YNiGa2 in Cmcm, orthorhombic was studied in r²SCAN, where its E_form equals -0.7 eV/atom.
Within r²SCAN+rVV10, Na2BeSnS4 in I-4, tetragonal is found to have an E_form of -1.0 eV/atom.
Experiment gives YbNi (Pnma) a formation enthalpy of -56 kJ/mol, or -0.2902 eV/atom (direct reaction calorimetry). YbNi in Pnma, orthorhombic was studied in r²SCAN, where its E_form equals -0.3 eV/atom.
MgBe4S5 in I-4, tetragonal was studied in r²SCAN, where its E_form equals -1.3 eV/atom.
Ba3MgSi2O8 in P-3m1, trigonal was studied in HSE06, where its E_form equals -3.0 eV/atom.
HgAuF4 in P-1 was studied in r²SCAN, where its E_form equals -1.3 eV/atom.
Within r²SCAN+D3, Br in Cmce, orthorhombic is found to have an E_form of 0.0 eV/atom.
Within r²SCAN, CaCo5 in P6/mmm is found to have an E_form of 0.1 eV/atom.